Calculations on Ca₂IP (space group R-3m) (-1.6% biaxial strain in the (11-20) plane) with PBEsol yield a volume of 28.0 Å³ per atom. In the lab, unstrained Ca2IP (R-3m) shows a volume of 29.75 Å³/atom (diffraction).

Calculations on Ga₃Pt₂ (space group P-3m1) with SevenNet-0 (machine-learned potential) (remark: doubtful: it relaxed to a cell whose proportions differ from the given one's by over 8%) yield a formation energy of -0.61 eV per atom.

Calculations on AgRhSc₂ (space group P4/mmm) with PBEsol yield a longitudinal speed of sound in a polycrystal of 4.978 km/s, a transverse speed of sound in a polycrystal of 2.401 km/s and an elastic Debye temperature of 308.6 K.

Calculations on cesium hexachlorogermanate (space group Fm-3m) with PET-MAD-S 1.6 (machine-learned potential) yield a formation energy of -1.68 eV per atom. Experiment gives it a formation enthalpy of -1451 kJ/mol (single crystal, 298 K).

Calculations on body-centered cubic vanadium (at 6 GPa) with PBEsol yield a lattice constant a of 2.931 Å, a density of 6.716 g/cm³, a mean distance to the nearest neighbour of 2.539 Å, a shortest distance from V to its first shell of neighbours of 2.539 Å, a longest distance from V to its first shell of neighbours of 2.539 Å and a change in volume of -2.848 %. When V (bcc, Im-3m) at ambient pressure is measured, a = 3.03 Å and the density is 6.11 g/cm³.

Calculations on rock-salt ScSb (space group Fm-3m) (at 3 GPa) with PBEsol yield a lattice constant a of 5.730 Å, a density of 5.885 g/cm³, a mean distance to the nearest neighbour of 2.865 Å, a shortest distance from Sc to its first shell of neighbours of 2.865 Å, a longest distance from Sc to its first shell of neighbours of 2.865 Å and a change in volume of -3.769 %. Experimentally, ScSb (NaCl type, Fm-3m) at ambient pressure has a = 5.852 Å.

Calculations on zincblende aluminium phosphide (+2.4% biaxial strain in the (001) plane) with GFN1-xTB (tight binding) yield a volume of 22.0 Å³ per atom.

Calculations on CuAu-ordered Ga2AsP (space group P-4m2) with PBEsol yield a density of 4.776 g/cm³, a mean distance to the nearest neighbour of 2.387 Å, a mean distance from As to its 4 nearest neighbours of 2.431 Å and a mean distance from P to its 4 nearest neighbours of 2.373 Å.

Calculations on In₂Zn (space group Fm-3m) with PBEsol yield a density of states within about 0.2 eV of the Fermi level of 0.350 states/eV per atom, a shear modulus (Hill average) of 13.14 GPa, a Young's modulus (Hill average) of 36.24 GPa, an elastic constant C11 of 71.22 GPa, an elastic constant C12 of 39.14 GPa and an elastic constant C44 of 11.50 GPa.

Calculations on L12 Rh₃Ti with PET-OMAD-S (machine-learned potential) yield a volume of 13.7 Å³ per atom. In experiments on it, the volume is 13.96 Å³/atom (diffraction).

With PBEsol, we obtain for NaCl-type silver(I) chloride a mean electron effective mass of 0.25 electron masses. When AgCl (Fm-3m) is measured, the electron mass is 0.43 m_e (polaron).

Calculations on hcp elemental silver (space group P6₃/mmc) (+1% biaxial strain in the (0001) plane, other dimensions held) with PET-MAD-S 1.6 (machine-learned potential) yield an energy relative to the unstrained cell of 2.060 meV/atom and a mean in-plane stress, positive in tension of 1.828 GPa.